Simulation summary

Formula  Space group  System  Method  Remark  Result  measured
Hg4Be3Se2Te5  R3m, rhombohedral  -  r²SCAN  -  theoretical density 6.841 g cm⁻³; avg. NN distance rNN 2.526 Å; unit-cell edge length a 4.270 Å; c lattice constant 74.97 Å; average Be-site bond length (4 nearest neighbors) 2.507 Å  -
ordered In0.375Ga0.5Al0.125As  Pm, monoclinic  -  PET-OMAD-S (machine-learned potential)  -  K0 59 GPa  -
hexagonal InGaO3  -  -  M06-HF  -  calculated lowest direct band-gap energy E_dir 11.69 eV  InGaO3 (β-Ga2O3 type, C2/m): band gap 3.3 eV (approximate)
BaCoO2  Cmme  +1.5% biaxial strain in the (010) plane  r²SCAN  -  net magnetic moment μ 0.00 μB per atom  -
NbNi7  Fm-3m, cubic  -  PBEsol  -  Voigt–Reuss–Hill shear modulus 93.72 GPa; E_Hill 247.1 GPa; c11 298.8 GPa; c12 190.5 GPa; c44 135.2 GPa; ν (Hill average) 0.318  -
RbCdInCl6  P312, trigonal  -  PBEsol  -  Voigt–Reuss–Hill shear modulus 6.53 GPa; E_Hill 17.34 GPa; c11 34.87 GPa; c12 18.47 GPa; c13 11.73 GPa  -
HgGaF5  Immm, orthorhombic  -  PBEsol+U  -  hole effective mass (harmonic mean over directions) 1.545 m_e  -
Ru3ZnSi2  P4/mmm, tetragonal  -  PET-OMat-S (machine-learned potential)  -  K0 210 GPa  -
K2AgAuS2  C2/m, monoclinic  -  DSH  -  calculated lowest direct band-gap energy E_dir 4.273 eV  -
ordered Rb0.8Cs0.2I  Immm, orthorhombic  -  TPSSh  -  calculated Eg 5.03 eV  -
Zr3NiGe2Si2  Pmm2, orthorhombic  at 10 GPa  r²SCAN  -  V/N 16.0 Å³ per atom  -
Cu2MnSnS4  Aem2  on the lattice of Cu2HgSnS4  HSE06  -  calculated Eg 0.00 eV  unstrained Cu2MnSnS4 (stannite, I-42m): band gap 1.59 eV (direct)
Sr3ZrFe2O9  P4/mmm  -  TM  -  net magnetic moment μ 0.46 μB per atom  -
AlCu5  P2/m, monoclinic  -  r²SCAN  -  ΔHf -0.10 eV per atom  -
gamma′-TaCo3  -  uniaxial [111] strain of +3%  PET-OMAD-S (machine-learned potential)  -  V/N 11.8 Å³ per atom  unstrained TaCo3 (Pm-3m): volume 12.36 Å³/atom (diffraction)
Fe3Rh5  P4/mmm  -  r2SCAN+rVV10  -  density of states within about 0.2 eV of the Fermi energy 1.286 states/eV per atom; degree of spin polarisation around EF -4.30 %; largest local spin magnetic moment μ_spin 3.073 Bohr magnetons  -
cobalt monoboride (CoB)  I4_1/amd, tetragonal  under biaxial strain of +0.5% in the (001) plane  r²SCAN  -  calculated Eg 0.00 eV  unstrained CoB (Pnma): band gap 0 eV (a metal, no gap)
Sr2TiSnO6  Pmm2  -  MACE-MPA-0+D3(BJ) (machine-learned potential)  -  ΔHf -2.92 eV per atom  -
PuGe3  Pm-3m, cubic  -  OFR2  not the ground state  ΔHf -0.43 eV per atom  -
RhBiSe  P2_13, cubic  at 3 GPa  PBEsol  -  median photon energy of the optical transitions 1.856 eV  -
In2PbMgCl6  R-3, rhombohedral  -  MACE-MPA-0 (machine-learned potential)  without LO-TO splitting  highest-frequency Γ mode without LO–TO splitting 226 1/cm  -
YCuF6  R-3, rhombohedral  -  PBEsol  -  V/N 13.9 Å³ per atom  -
Ir7Ni2  P-31m, trigonal  -  PBEsol  without LO-TO splitting  highest-frequency Γ mode without LO–TO splitting 230 1/cm  -
GdSiO  R-3m, rhombohedral  -  AM05+U+SOC  -  largest local spin magnetic moment μ_spin 6.825 Bohr magnetons; highest atom-resolved orbital moment mL in absolute value 0.009 Bohr magnetons  -
ordered Mg6ZnIn1.5Ga0.5  P-6, hexagonal  under biaxial strain of +2% in the (10-10) plane  PBEsol  -  V/N 21.3 Å³ per atom  -
RbAlP  C2/m, monoclinic  in the RbInP lattice  r²SCAN  -  K0 13 GPa  -
Hf2Ti2PdCu  Cmmm, orthorhombic  under biaxial strain of -2.4% in the (001) plane  r²SCAN  -  unit-cell edge length a 4.237 Å; unit-cell edge length b 10.89 Å; c lattice constant 4.422 Å; theoretical density 10.14 g cm⁻³; avg. NN distance rNN 2.744 Å; shortest center-to-vertex distance in the Cu coordination polyhedron 2.728 Å  -
Sc2Pt9Ga  P4/mmm, tetragonal  -  HSE06  -  density of states within about 0.4 eV of the Fermi energy 0.499 states/eV per atom; Voigt–Reuss–Hill shear modulus 87.35 GPa; E_Hill 232.2 GPa; c11 314.8 GPa; c12 181.0 GPa; c13 182.8 GPa  -
HfPo  P6_3/mmc, hexagonal  -  r2SCAN+SOC  -  V/N 25.3 Å³ per atom  volume 23.95 Å³/atom (diffraction)
CuCoRhF6  P312, trigonal  ↑↑ spin arrangement  CAM-B3LYP  -  net magnetic moment μ 0.33 μB per atom  -
Sc3PtNi2  P4/mmm, tetragonal  -  MACE-MPA-0 (machine-learned potential)  -  K0 115 GPa  -
UPd2Si2  I4/mmm  -  HSE06  -  V/N 17.3 Å³ per atom  volume 17.67 Å³/atom (diffraction)